At the DFT (PBE) level, Cd4 O4 P1 Y1 (P4/mmm) (remark: doubtful: the k-mesh, or the interpolation on it, may be too coarse) shows a D(E_F) of 0.015 states/eV per atom.

According to DFT (PBE), cubic double perovskite strontium magnesium tungstate (at 2 GPa) has a volume per atom of 12.6 Å³/atom.

According to TPSS, GeSi2N4 (R3m) has a volume per atom of 8.9 Å³/atom.

In experiments on unstrained MnP (Pnma), the volume is 12.34 Å³/atom (diffraction). According to PET-OMat-S (machine-learned potential), orthorhombic MnP (Pnma) (+1.5% uniaxial strain along [010]) has a volume per atom of 12.2 Å³/atom.

At the vdW-DF-cx level, LiNbSe3 (R-3c) (at 4 GPa) shows a volume per atom of 21.1 Å³/atom.

According to DFT (PBEsol), sodium peroxide (NaO) (P42/mmc) has a lowest zone-centre optic mode frequency (negative when imaginary) of -780.1 cm⁻¹.

At the MS2 level, hafnium germanate (HfGeO4) (Cmmm) shows a theoretical VBM–CBM gap of 1.75 eV.

In the lab, SiO2 (P41212) at ambient pressure shows a volume of 14.40 Å³/atom (338 K, diffraction). At the Tersoff (force field) level, α-cristobalite silica (at 8 GPa) (remark: doubtful: it relaxed to a cell whose proportions differ from the given one's by over 8%) shows a volume per atom of 12.6 Å³/atom.

At the PBE+D3(BJ) level, BeZnSeTe (Pmm2) (+3.6% biaxial strain in the (100) plane, other dimensions held) shows a strain energy per atom of 11.17 meV atom⁻¹ and a mean in-plane normal stress in the tension-positive convention of 2.097 GPa.

According to PET-OMat-S+D3(BJ) (machine-learned potential), CdZn2S3 (Imm2) (-0.5% biaxial strain in the (100) plane) has a volume per atom of 21.1 Å³/atom.

According to DFT (PBE), K2HgTiTe4 (I-42m) (-3% biaxial strain in the (001) plane) has a volume per atom of 33.1 Å³/atom.

According to HSE06@PBE, Ge2 Hf1 O8 Zr1 (P422) (+1.2% biaxial strain parallel to (001)) has a theoretical VBM–CBM gap of 5.68 eV.

When WN (phase not stated) is measured, the Young's modulus is 390 GPa (single crystal). According to DFT-LDA, tungsten mononitride (WN) (P63/mmc) has an electronic DOS in a window of about ±0.2 eV centered on the Fermi energy of 0.385 states/eV per atom, a mean Fermi velocity ⟨v_F⟩ of 8.329 10⁵ m/s, a G_H of 268.5 GPa, a VRH Young's modulus of 667.2 GPa and a total energy with respect to the WC structure type of -113.9 meV atom⁻¹.

At the rVV10 level, a 2D form of Pt1 S1 Se1 (+1.6% in-plane biaxial strain) shows a strain energy per atom of 5.631 meV atom⁻¹ and an average in-plane stress σ_2D (+ tensile, − compressive) of 1.443 N/m.

At the DFT (PBE) level, HZO (HfZrO4) (P-4m2) shows an a-axis length of 3.608 Å, a c lattice constant of 5.266 Å, a crystallographic density D_x of 8.084 g/cm³ and a mean NN distance of 2.071 Å.

According to DFT (PBE), Ge3 Si5 Sn2 (R3m) (-0.75% biaxial strain parallel to (0001)) has an electronic DOS in a window of about ±0.2 eV centered on the Fermi energy of 0.069 states/eV per atom, a strain energy per atom of 1.406 meV atom⁻¹ and a mean in-plane normal stress in the tension-positive convention of -1.153 GPa.